Te substituting for As in Ga3AsSb2 (space group P3m1) (1 in 4) was studied in SCAN, where its average DOS within approximately ±0.4 eV of the Fermi level equals 0.123 states/eV per atom.
Within DFT-PBEsol, B2 NiAl (space group Pm-3m) is found to have an average DOS within approximately ±0.4 eV of the Fermi level of 0.426 states/eV per atom, a VRH shear modulus G of 76.63 GPa, a Young's modulus (Voigt–Reuss–Hill average) of 200.4 GPa, an elastic stiffness constant C11 of 223.8 GPa, an elastic stiffness constant C12 of 148.3 GPa and an elastic stiffness constant C44 of 122.6 GPa. When it is measured, the shear modulus is 70 GPa (single crystal, aggregate average of measured single-crystal constants), the Young's modulus is 188 GPa (B2, polycrystal, 298 K, stoichiometric), the C11 is 199 GPa, the C12 is 143.2 GPa (single crystal) and the C44 is 116 GPa.
The point defect Ni_Ag in CoAg (space group R-3m) (on 1 of 16 sublattice sites) was studied in DFT-r2SCAN, where its average DOS within approximately ±0.4 eV of the Fermi level equals 0.646 states/eV per atom, its DOS spin polarization near E_F equals -59.01 %, its net μ_spin per cell equals 29.95 μB and its largest atomic spin magnetic moment equals 2.016 μB.
Within PBE+D3(BJ), the point defect I_Te (site 8 of 8) in ordered W0.75Mo0.25Te2 (space group Pm) (on 1 of 16 sublattice sites) is found to have an average DOS within approximately ±0.4 eV of the Fermi level of 0.303 states/eV per atom.
Within PW91, PbSi3C2Ge2 (space group Pm) is found to have an average DOS within approximately ±0.4 eV of the Fermi level of 0.222 states/eV per atom.
Zr2VZn3 (space group R-3m) was studied in DFT (LDA), where its average DOS within approximately ±0.4 eV of the Fermi level equals 1.099 states/eV per atom and its largest atomic spin magnetic moment equals 0.000 μB.
Ti3Mo3Ga4 (space group Amm2) was studied in DFT (LDA), where its average DOS within approximately ±0.4 eV of the Fermi level equals 0.509 states/eV per atom.
The point defect Ga_Si (next to 4 Si) in Si3C (space group P-4m2) ((001)-oriented, in-plane biaxial strain of +1.2%, 1 of 24 sites doped) was studied in DFT-PBEsol, where its average DOS within approximately ±0.4 eV of the Fermi level equals 0.184 states/eV per atom.
The neutral point defect Va_Nb in VNbCN (space group P3m1) (biaxially strained by -1.5% in the (0001) plane, cell of 36 atoms) was studied in DFT-PBEsol, where its average DOS within approximately ±0.4 eV of the Fermi level equals 0.441 states/eV per atom.
The point defect Au_Cu in AlCu (space group P6_3/mmc) (25% Au doping) was studied in DFT-r2SCAN, where its average DOS within approximately ±0.4 eV of the Fermi level equals 0.242 states/eV per atom.
The neutral point defect Va_Hf in delta-HfN (supercell size: 32 atoms) was studied in DFT-r2SCAN, where its average DOS within approximately ±0.4 eV of the Fermi level equals 0.278 states/eV per atom.
Within DFT-PBE, the neutral point defect H_i in MoRuP (space group P31m) (supercell size: 27 atoms) (remark: doubtful) is found to have an average DOS within approximately ±0.4 eV of the Fermi level of 0.692 states/eV per atom.
V2MnFe (space group P4/mmm) was studied in DFT (LDA), where its average DOS within approximately ±0.4 eV of the Fermi level equals 0.988 states/eV per atom, its DOS spin polarization near E_F equals 22.60 % and its largest atomic spin magnetic moment equals 0.578 μB.
The neutral point defect Va_V in VGe3 (space group Pm-3n) (supercell size: 32 atoms) was studied in DFT-PBE, where its average DOS within approximately ±0.4 eV of the Fermi level equals 0.616 states/eV per atom, its DOS spin polarization near E_F equals -6.50 %, its net μ_spin per cell equals 11.2 μB and its largest atomic spin magnetic moment equals 1.767 μB.
Within revPBE, the neutral point defect Va_Mg (site 2 of 2) in Mg6LuSc (space group P-6m2) (supercell size: 24 atoms) is found to have an average DOS within approximately ±0.4 eV of the Fermi level of 0.803 states/eV per atom.
GaAlNAs (space group P3m1) was studied in PBEsol+D3, where its average DOS within approximately ±0.4 eV of the Fermi level equals 0.116 states/eV per atom.
Ti2NbCo9 (space group Cmmm) was studied in DFT-PBEsol, where its average DOS within approximately ±0.4 eV of the Fermi level equals 1.316 states/eV per atom.
Within revTPSS, MgScAg2 (space group P4/mmm) (remark: doubtful: the average over energy may be far from the value at the Fermi level itself, and can even change the other way) is found to have an average DOS within approximately ±0.4 eV of the Fermi level of 0.749 states/eV per atom.
Within DFT-r2SCAN, the point defect O_C (site 1 of 4) in HfTa4NbC6 (space group P2/m) (on 1 of 12 sublattice sites) is found to have an average DOS within approximately ±0.4 eV of the Fermi level of 0.273 states/eV per atom.
Within DFT-r2SCAN, the point defect Sb_As in Ga2NAs (space group R3m) (on 1 of 7 sublattice sites) is found to have an average DOS within approximately ±0.4 eV of the Fermi level of 0.126 states/eV per atom.
The point defect As_S in TaWS2Se2 (space group P-6m2) (25% As doping) was studied in WC, where its average DOS within approximately ±0.4 eV of the Fermi level equals 0.435 states/eV per atom.
HfTa4NbN6 (space group Cm) was studied in DFT-PBE, where its average DOS within approximately ±0.4 eV of the Fermi level equals 0.332 states/eV per atom.
The neutral point defect Va_B (site 1 of 2) in MgHfB4 (space group Pmmm) (supercell size: 24 atoms) was studied in DFT-PBEsol, where its average DOS within approximately ±0.4 eV of the Fermi level equals 0.237 states/eV per atom.
Within DFT-PBEsol, the point defect Fe_Ni (site 2 of 4) in Co5PdNi4 (space group P3m1) (25% Fe doping) is found to have an average DOS within approximately ±0.4 eV of the Fermi level of 1.184 states/eV per atom, a DOS spin polarization near E_F of -56.85 %, a net μ_spin per cell of 12.89 μB and a largest atomic spin magnetic moment of 2.332 μB.
ordered Ge0.875Si0.125 (space group R3) was studied in DFT-PBE, where its average DOS within approximately ±0.4 eV of the Fermi level equals 0.191 states/eV per atom.
Within DFT-r2SCAN, ordered Sn0.25Ge0.75 (space group P3m1) is found to have an average DOS within approximately ±0.4 eV of the Fermi level of 0.071 states/eV per atom.
The point defect B_C in β-Mn-type Mo3Al2C (on 1 of 4 sublattice sites) was studied in DFT-PBEsol, where its average DOS within approximately ±0.4 eV of the Fermi level equals 0.629 states/eV per atom.
Within DFT-PBEsol, B2 CoFe (remark: doubtful) is found to have an average DOS within approximately ±0.4 eV of the Fermi level of 0.739 states/eV per atom and a DOS spin polarization near E_F of -56.88 %.
Within DFT-PBE, Ti6BSn2 (space group P-62m) is found to have an average DOS within approximately ±0.4 eV of the Fermi level of 0.822 states/eV per atom.
The point defect S_N (site 4 of 4) in ordered W0.375Mo0.625N (space group P-6m2) (12.5% S doping) was studied in DFT-r2SCAN, where its average DOS within approximately ±0.4 eV of the Fermi level equals 0.465 states/eV per atom.
The point defect As_S (site 4 of 4) in WMoS2Te2 (space group Pm) (12.5% As doping) was studied in PBE+D3(BJ) (remark: doubtful: the average over energy may be far from the value at the Fermi level itself, and can even change the other way), where its average DOS within approximately ±0.4 eV of the Fermi level equals 0.322 states/eV per atom.
Within DFT-PBEsol, a sheet of HfSnS4 is found to have an average DOS within approximately ±0.4 eV of the Fermi level of 0.081 states/eV per atom.